Calculated properties

| compound | space group | measured | functional | volume [A^3/atom] |
|---|---|---|---|---|
| CdSe | Fm-3m | CdSe (P63mc): volume = 28.05 Å³/atom (diffraction) | DFT (LDA) | 21.5 |
| CrRh3 | Pm-3m | - | DFT-r2SCAN | 13.6 |